hybrid DFT (HSE06) predicts that Na2InBiI6 in R3 (under biaxial strain of -0.5% in the (0001) plane) has an ε_⊥ (normal to the (0001) plane) of 0.526 %.
hybrid DFT (HSE06) gives PdPt5 in C2/m (at p = 7.5 GPa) a computed electronic band gap of 0.00 eV.
DFT (LDA) gives CeTi2B2 in I4/mmm a computed electronic band gap of 0.00 eV.
DD-RSH-CAM predicts that NaCaIrH6 in P4/nmm (under biaxial strain of -0.8% in the (001) plane) has a computed minimum direct energy gap of 6.229 eV.
DFT (LDA) predicts that Ca2Co3Ag in R-3m has a ΔH_f of 0.05 eV/atom.
DFT (r2SCAN) predicts that Gd3In3Si in Imm2 has a ΔH_f of -0.55 eV/atom.
DFT (PBEsol) gives Ru2MoAl7Co in Cm a ΔH_f of -0.38 eV/atom.
MS-PBEl gives ordered Ba0.25Ca0.75O in Cmmm an average volume per atom of 16.2 Å3/atom.
PBEsol+SOC gives MnCoZn2 in I4/mmm (at p = 3 GPa) a magnetization M of 1.12 μB per atom.
DFT (PBEsol) gives Ag2YAsO4 in P2/m a reflectance R at λ = 589 nm of 28.25 %, a refractive index n (λ = 589 nm) of 2.837, an absorption index k at 589 nm of 1.046, a refractive index n (λ = 193 nm) of 1.818 and an absorption index k at 193 nm of 1.439.
optB88-vdW predicts that HfNbS4 in P2/m has an average volume per atom of 20.9 Å3/atom.
hybrid DFT (HSE06) gives Cr4AgZnTe8 in F-43m a ΔH_f of -0.49 eV/atom.
r2SCAN+D4 predicts that Al5Sb3Se3 in Pmm2 has a computed minimum direct energy gap of 1.149 eV.
GFN1-xTB (tight binding) predicts that Cu4CdHgI8 in Amm2 (remark: without LO-TO splitting) has an ω_max(Γ) of 189 cm^-1.
hybrid DFT (HSE06) predicts that LuIn2 in P6/mmm has a computed electronic band gap of 0.00 eV.
DFT (PBEsol) predicts that Rb4NaLiB2P4 in Cm has a reciprocal of the direction-averaged inverse hole effective mass of 1.151 m_0 and a median energy of optical transitions of 4.024 eV.
hybrid DFT (HSE06) gives phenacite-type zinc orthogermanate (uniaxial strain ∥ [0001]: -3%, transverse dimensions constant) (remark: without LO-TO splitting) an ω_max(Γ) of 834 cm^-1. As measured, unstrained Zn2GeO4 (R-3) has a highest zone-centre phonon of 802 cm⁻¹ (micro-Raman).
HISS gives KHCl2 in R-3m (on the lattice of KHBr2) a computed minimum direct energy gap of 6.833 eV, a modulus of rigidity (Hill average) of 2.83 GPa, an E_Hill of 6.78 GPa, a C11 of 6.65 GPa, a C12 of 1.51 GPa and a C13 of 1.02 GPa.
DFT (r2SCAN) predicts that rutile magnesium difluoride (under biaxial strain of +3% in the (110) plane) (remark: without LO-TO splitting) has an ω_max(Γ) of 498 cm^-1. Measurements on unstrained MgF2 (rutile, P42/mnm) find a highest zone-centre phonon of 511.2 cm⁻¹ (single crystal, 300 K, Raman spectroscopy).
PET-OMat-S (machine-learned potential) predicts that Co2NiAl in Fm-3m ([111] axis strained uniaxially by +1.6%) has an average volume per atom of 11.4 Å3/atom.
r2SCAN+D4 predicts that Mg2ZnAl in P4mm has a density of electronic states g(E) within roughly 0.2 eV on either side of the Fermi level of 0.364 states/eV per atom and a Fermi velocity averaged over the Fermi surface of 9.066 10⁵ m/s.
hybrid DFT (HSE06) gives HfZrSi2C4 in P3m1 (under biaxial strain of +1.5% in the (0001) plane) a computed electronic band gap of 1.62 eV.
DFT (PBEsol) predicts that LaTaN2O in Fmmm has a computed electronic band gap of 0.63 eV. In the lab, LaTaN2O (C2/m) shows a band gap of 1.99 eV (powder, diffuse reflectance).
DFT (PBEsol) predicts that RbTlRuF6 in F-43m has an average volume per atom of 17.2 Å3/atom.